Computed values

When Pd8Si2P (110) (space group C2/m) (11.6 Å film) is calculated with PBEsol, the density of states within about 0.2 eV of the Fermi energy is 0.377 states/eV per atom.

When Mn2PrGe2 (100) (space group I4/mmm) (3.9 Å film) is calculated with r2SCAN (remark: doubtful), the surface energy σ is 1.3 J/m².

When MoWNbTa (110) (space group F-43m) (9.1 Å film) is calculated with rMS-RPBEl, the vacuum work function is 4.5 eV.

We ran HISS on In at the Si position (In(Si)) in D88 Ti5Si3 (1 in 12) and found that its density of states within about 0.4 eV of the Fermi energy is 0.388 states/eV per atom.

We ran r2SCAN on PtCoF6 (space group R-3) and found that its a is 4.987 Å, its unit-cell parameter c is 13.66 Å, its D_calc is 6.232 g/cm^3, its ⟨dNN⟩ is 1.962 Å and its smallest interatomic separation is 1.957 Å. Experimentally, PtCoF6 (R-3) has a = 5, c = 13.81 Å and a density of 6.09 g/cm³ (LiSbF6 type, powder).

When Si at the Al position (Si(Al)) (next to 4 P) in Al4P3As (space group P-4m2) (1 in 16) is calculated with HSE06 (remark: doubtful: it includes the strain energy of another functional's geometry), the substitution energy E_sub is 2.1 eV.

We ran PBEsol on Mg substituting for Ir in IrGe4 (space group P3121) (1 in 6) and found that its substitution energy E_sub is 2.6 eV.

We ran LDA on Se at the B position (Se(B)) (site 4 of 4) in CrW3B4 (space group P1) (1 in 16) (remark: doubtful: it includes the strain energy of another functional's geometry) and found that its substitution energy E_sub is 5.4 eV.

When the (10-10) surface of Hf6Si2P (space group P-62m) (18.6 Å film) is calculated with HSE06 (remark: doubtful: it includes the strain energy of another functional's geometry), the surface energy σ is 2.3 J/m².

When Al3Co2Ti (110) (space group P4/mmm) (4.0 Å film) is calculated with PBEsol+SOC (remark: doubtful), the vacuum work function is 4.5 eV.

When a sheet of Hf2SnSSe5 (space group Cm) (1 layer) is calculated with SCAN+rVV10 (remark: doubtful: it includes the strain energy of another functional's geometry), the E_form is -1.0 eV atom⁻¹.

When Pd at the Al position (Pd(Al)) in fluorite-type Al2Pt (space group Fm-3m) (1 in 16) is calculated with optPBE-vdW, the density of states within about 0.4 eV of the Fermi energy is 0.401 states/eV per atom.

We ran MACE-MPA-0 (machine-learned potential) on Ag2V2Hf (space group Cmcm) (remark: doubtful: the cell and its end members may not have kept one structure) and found that its ΔE_mix vs. I4/mmm V3Ag2 and I4/mmm Hf3Ag2 is -20.84 meV atom⁻¹.

We ran TM on Al2CuNiRu (110) (space group I4mm) (8.4 Å film) and found that its density of states within about 0.2 eV of the Fermi energy is 0.548 states/eV per atom.

We ran sX-LDA on Ti2NaCl6 (space group P-31m) (remark: doubtful) and found that its calculated largest gap near EF is 1.884 eV.

We ran r2SCAN on BiMoTi4 (100) (space group C2/m) (14.3 Å film) and found that its vacuum work function is 3.6 eV.

We ran HISS on PdMg2 (space group I4/mcm) and found that its calculated band-gap energy is 0.0 eV.

When In6NiRh5 (001) (space group P2/m) (6.8 Å film) is calculated with r²SCAN+rVV10 (remark: doubtful: the k-mesh, or the interpolation on it, may be too coarse), the vacuum work function is 4.8 eV.

We ran HISS on CuZrLa (001) (space group Cmcm) (12.3 Å film) and found that its calculated band-gap energy is 0.0 eV.

We ran PBEsol on PdRu3Zr2Si3 (010) (space group Amm2) (10.9 Å film) and found that its density of states within about 0.2 eV of the Fermi energy is 0.619 states/eV per atom.

When PdPt2Co (space group P4/mmm) is calculated with PBEsol, the lowest zone-centre optic mode frequency (negative when imaginary) is 86.65 cm⁻¹.

We ran B1WC on a neutral interstitial Cu atom (Cu(i)) in SnMnNa2Se4 (space group P-4) (32-atom cell) and found that its maximum site-projected spin moment is 4.382 μB.

We ran PBEsol on EuSe2 (space group Immm) and found that its V/N is 26 A^3/atom.

When Mo6Nb (space group R-3m) is calculated with PBEsol, the density of states within about 0.2 eV of the Fermi energy is 0.517 states/eV per atom.